DFT results

DFT-PBEsol gives AuIn2 (space group Fm-3m) (+1% biaxial strain in the (001) plane) a density of 10.12 g/cm^3, an average distance from each atom to its closest neighbor of 2.833 Å, a minimum first-shell distance around Au of 2.833 Å, a distance from gold to the furthest atom in its first coordination sphere of 2.833 Å and a perpendicular strain ε⊥ along the (001) normal of -1.032 %. Measurements on unstrained AuIn2 (Fm-3m) find a density of 10.3 g/cm³.
PW91 gives FeNiB2 (space group Amm2, No. 38) a net spin moment of 0.25 μB/atom.
DFT-PBE predicts that Ti5Si3 (space group I4/mcm, No. 140) has a cell volume per atom of 15.5 Å^3/atom. Measurements on Ti5Si3 (P63/mcm) find a volume of 15.57 Å³/atom (diffraction).
DFT-PBE gives Cd2SbCl (space group R-3m, No. 166) a DOS near EF (about ±0.2 eV) of 0.277 states/eV per atom and a mean Fermi speed of 6.797 10⁵ m/s.
Stillinger-Weber (force field) predicts that Cd2Zn5S6Se (space group R3m, No. 160) has an elastic stiffness constant C44 of 27.94 GPa.
PBE+D3(BJ) predicts that wurtzite CdSe (remark: without LO-TO splitting) has an ω_max(Γ) of 186 cm^-1.
DFT-PBEsol gives Li5ZrNAs2 (space group P4/mmm) an E_form of -0.78 eV per atom.
PBE0@PBE gives Mg4SnSiO8 (space group F-43m, No. 216) (+1.5% (001) biaxial strain) a computed Eg of 5.36 eV.
DFT-PBE predicts that MgCo6Ge3Si3 (space group P-6m2, No. 187) (external pressure of 1.5 GPa) has a cell volume per atom of 12.5 Å^3/atom.
hybrid DFT (HSE06) gives FeSeS (space group Pmn21) (+1.2% biaxial strain in the (100) plane) a computed smallest direct gap of 2.070 eV.
DFT-PBEsol predicts that Sn2SiGeO8 (space group Immm) (-2.25% biaxial strain in the (001) plane) has a cell volume per atom of 10.0 Å^3/atom.
DFT-PBEsol gives α-Sn (space group Fd-3m) a cell volume per atom of 35.0 Å^3/atom. In the lab, it shows a volume of 34.19 Å³/atom (diffraction).
DFT-PBEsol gives Al3GaP2As2 (space group Fmm2) a frequency of the lowest Γ-point optical mode (negative values denote imaginary frequencies) of 98.67 cm^-1.
DFT-PBE predicts that Ga3Al2N2Sb3 (space group R3m, No. 160) has a cell volume per atom of 21.0 Å^3/atom.
PET-OMAD-S (machine-learned potential) predicts that BaIn2 (space group P4/nmm, No. 129) has a modulus of rigidity (Hill average) of 12.45 GPa, a VRH-averaged elastic modulus E of 32.41 GPa, an elastic stiffness constant C11 of 46.84 GPa, an elastic stiffness constant C12 of 13.88 GPa, an elastic stiffness constant C13 of 19.66 GPa and an elastic stiffness constant C33 of 45.88 GPa.
DFT (LDA) gives Sr2ZrRuO6 (space group P4/mbm, No. 127) (uniaxial strain ∥ [110]: +1%) a cell volume per atom of 12.4 Å^3/atom.